Computed values

compound & symmetry & system & functional & remark & result & lab value \\
\hline
InGeCrF6 & P3 & - & PBEsol+SOC & - & net moment 0.33 μB/atom & - \\
InBi3Se6 & R3m & - & rVV10 & - & volume 29.0 Å³/atom & - \\
Zn3CaSr2Ba6 & Cmm2 & - & r2SCAN+SOC & - & density of states within about 0.4 eV of the Fermi level 1.124 states/eV per atom; energy of mixing from Ba2SrZn and Ba2CaZn in the P4mm structure 1.951 meV/atom & - \\
chalcopyrite-type zinc tin antimonide & - & ε_biax = +3.6% in the (001) plane & HSE06 & - & volume 32.8 Å³/atom & - \\
BiYK2S4 & P2/m & - & r2SCAN+D3(BJ) & - & mean electron mass 0.42 m_e & - \\
InIrZrMg & F-43m & - & LDA & - & bulk modulus 152 GPa & - \\
Sn4AsIBr4 & Cm & - & HSE06 & - & mean distance from I to its 3 nearest neighbours 3.149 Å; mean distance from Br to its 3 nearest neighbours 3.028 Å & - \\
Rh2MgCaGe2 & P-3m1 & - & PBEsol & - & density of states within about 0.2 eV of the Fermi level 0.555 states/eV per atom; shear modulus (Hill average) 46.22 GPa; Young's modulus (Hill average) 117.1 GPa; elastic constant C11 198.2 GPa; elastic constant C12 75.04 GPa; elastic constant C13 37.71 GPa & - \\
TiMo2Mn & F-43m & - & HSE06 & - & lowest optical phonon at the zone centre (negative if imaginary) 210.9 cm⁻¹ & - \\
SnInAs & F-43m & - & LDA & doubtful: the cell is unstable against strain in DFT & elastic constant C11 45.03 GPa; elastic constant C12 48.28 GPa; elastic constant C44 -19.20 GPa & - \\
COSe & R3m & - & HSE06+BSE & - & binding energy of the lowest direct exciton 3.579 eV; energy of the lowest bright exciton 4.048 eV & - \\
ordered In1.5Ga0.5Te5 & Cm & - & rVV10 & doubtful & hole mass (harmonic mean over directions) 0.411 m_e & - \\
HfTaWMo & Pmmm & on the lattice of TiTaWMo & HSE06 & - & density of states within about 0.2 eV of the Fermi level 0.931 states/eV per atom; mean Fermi velocity 6.250 10⁵ m/s & - \\
AgLi3Br2 & I4/mmm & - & PBEsol & - & mean electron mass 0.08 m_e & - \\
SnPbSSe & R3m & ε_biax = +0.8% in the (0001) plane & r2SCAN & - & energy relative to the unstrained cell 0.667 meV/atom; mean in-plane stress, positive in tension 0.535 GPa & - \\
AgAlS2 & R-3m & -1.2% uniaxial strain along [1-100] & HSE06 & - & volume 19.6 Å³/atom & unstrained AgAlS2 (P3m1): volume 18.14 Å³/atom (diffraction) \\
Mn2RuSi & Pmmm & - & PBEsol & doubtful & bulk modulus 240 GPa & - \\
Zr3In & I4/mmm & - & HISS & - & density of states within about 0.2 eV of the Fermi level 0.620 states/eV per atom; mean Fermi velocity 4.218 10⁵ m/s & - \\
CuYS2 & P-421m & - & r2SCAN & - & volume 20.5 Å³/atom & CuYS2 (Pnma): volume 21.06 Å³/atom (diffraction) \\
ordered Mg0.25Cd0.5Zn0.25 & Fm-3m & - & PBEsol & - & lowest optical phonon at the zone centre (negative if imaginary) 88.13 cm⁻¹ & - \\
Cu4AgLi5 & Cmmm & [100] axis strained uniaxially by -0.75% & r2SCAN & - & lowest optical phonon at the zone centre (negative if imaginary) 56.00 cm⁻¹ & - \\
CdZn2HgSSe3 & Cm & - & LDA & - & hole mass (harmonic mean over directions) 0.126 m_e & - \\
indium(II) telluride & Fm-3m & [111] axis strained uniaxially by -1% & r2SCAN & - & density of states within about 0.2 eV of the Fermi level 0.478 states/eV per atom; mean Fermi velocity 9.501 10⁵ m/s; energy relative to the unstrained cell 0.423 meV/atom; uniaxial stress, positive in tension -0.426 GPa & - \\
SnCdK2S4 & I-42m & - & PBEsol & - & hole mass (harmonic mean over directions) 1.080 m_e; shear modulus (Hill average) 14.17 GPa; Young's modulus (Hill average) 35.88 GPa; elastic constant C11 46.57 GPa; elastic constant C12 11.33 GPa & - \\